Pb4SnS3Se2 (Imm2) / DFT-PBEsol / volume per atom: 26 Å³ per atom
yttrium indium oxide (Pnma), biaxial ε_∥ = -0.8%, (010) plane / DFT-PBEsol / volume per atom: 13 Å³ per atom; vs observed: unstrained YInO3 (P63cm): volume 13.86 Å³/atom (diffraction)
Cr4N (Cmmm) / DFT-HSE06 (remark: doubtful: it relaxed to a cell whose proportions differ from the given one's by over 8%) / volume per atom: 10 Å³ per atom
LaCuAuAg (R3m) / SevenNet-l3i5 (machine-learned potential) / elastic tensor component C44: 20.32 GPa / polycrystalline Poisson's ratio ν (Hill average): 0.395 / longitudinal wave speed c_L in a polycrystal: 3.181 km s⁻¹ / polycrystalline transverse sound velocity: 1.328 km s⁻¹ / θ_D from the mean sound velocity: 159.9 K
CsAlSe3 (Cc) / B3LYP / θ_D from the mean sound velocity: 109.7 K
wurtzite-derived Mg2PN3, biaxial ε_∥ = -1%, (100) plane / DFT (LDA) / theoretical band gap: 3.7 eV; vs observed: unstrained Mg2PN3 (Cmc21): optical gap 5.0 eV (at an unstated temperature, by diffuse reflectance spectroscopy)
LaHfRh2 (P4/mmm) / SG4 (remark: without LO-TO splitting) / highest phonon wavenumber at q = 0 (without LO–TO splitting): 170 cm-1
ScTa3Zr2 (P-62m) / PET-OMat-S (machine-learned potential) / lowest zone-centre optic mode frequency (negative when imaginary): 42.33 cm-1
MgGa2SiN4 (I-42m), at 6 GPa / DFT-r2SCAN / relative volume change: -2.874 %
ScNbO4 (F-43m) / r2SCAN+D3(BJ)-ATM (remark: without LO-TO splitting) / highest phonon wavenumber at q = 0 (without LO–TO splitting): 987 cm-1
Sr4CaS5 (I4/mmm) / evGW@r2SCAN / theoretical band gap: 4.4 eV
orthorhombic LaScO3 (Pnma), +2.4% uniaxial strain along [010] / G0W0+BSE / refractive index at 589 nm including excitonic effects: 2.103; vs observed: LaScO3 (Pnma): refractive index 2.11 (film, ellipsometry at 400 nm)